Simulation summary

Crystal, Space group, Case, experiment, Theory, Remark, Maximum zone-center phonon frequency (no LO-TO splitting) [cm-1]
TiCoGe, No. 194, on the lattice of MnCoGe, -, HISS, doubtful: the result may have an error that comes from the set-up or the analysis; without LO-TO splitting, 312
Ru₅Ni, No. 187, +2.4% uniaxial strain along [1-100], -, DFT-r2SCAN, without LO-TO splitting, 268
CaLaCoGa, No. 216, -, -, DFT-PBEsol, not the ground state; without LO-TO splitting, 194
Zr2Pt2AlSb, I-42d, on the lattice of Zr2Ni2AlSb, -, PET-OMat-S (machine-learned potential), without LO-TO splitting, 365
Ga3In2As4Sb, Cm, -, -, DFT-PBEsol, without LO-TO splitting, 251
Mg2CdZnTe4, Amm2, -, -, r2SCAN+D3(BJ), without LO-TO splitting, 273
CsClF₆, No. 166, -, -, DFT-PBEsol, without LO-TO splitting, 604
Zr₂AuCu, No. 123, -, -, DFT-PBEsol, without LO-TO splitting, 204
Ru₂Ga₃, No. 139, -0.75% uniaxial strain along [100], -, DFT-PBEsol, without LO-TO splitting, 238
HfGeSe₄, No. 88, "+2.4% uniaxial strain along [100], other dimensions held", -, DFT-PBEsol, without LO-TO splitting, 235
NiPSe3, C2/m, +3.6% biaxial strain in the (001) plane, -, rVV10, not the ground state; without LO-TO splitting, 437
Ga₃BN₂P₂, No. 115, on the lattice of Al3BN2P2, -, MACE-MPA-0 (machine-learned potential), without LO-TO splitting, 489
ScSi (scandium monosilicide), No. 62, -, -, DFT-PBEsol, without LO-TO splitting, 403
MgCd3Hg2S6, P3m1, -0.8% uniaxial strain along [11-20], -, SevenNet-l3i5+D3(BJ) (machine-learned potential), without LO-TO splitting, 345
BaCu2GeS3Se, P1, -1% biaxial strain in the (100) plane, -, DFT-r2SCAN, without LO-TO splitting, 385
In₄Se₅S, No. 8, -1.2% uniaxial strain along [010], -, PET-OMat-S+D3(BJ) (machine-learned potential), without LO-TO splitting, 280
Mg₂La₂Ag₃AuIn₂, No. 5, on the lattice of Mg2La2Ag3AuAl2, -, DFT-r2SCAN, without LO-TO splitting, 255
NaRb₂TlCl₆, No. 148, -, -, HISS, without LO-TO splitting, 282
greenockite (cadmium sulphide), -, -, "CdS (F-43m): highest zone-centre phonon 246 cm⁻¹ (film, 4.1 nm, 100 K, in situ resonant Raman)", DFT-HSE06, without LO-TO splitting, 296
Ba₄SiGeO₈, No. 31, -, -, DFT-PBEsol, without LO-TO splitting, 889
Ni₃AgN, No. 221, +1.5% biaxial strain in the (001) plane, -, PET-OMat-S (machine-learned potential), without LO-TO splitting, 537
BaOs₂O₆, No. 162, -, -, DFT-PBEsol, without LO-TO splitting, 662
InAl₃Sb₄, No. 156, -, -, DFT-r2SCAN, without LO-TO splitting, 325
BaSr₂ZnSi₂O₈, No. 164, -, -, vdW-DF3-opt2, without LO-TO splitting, 984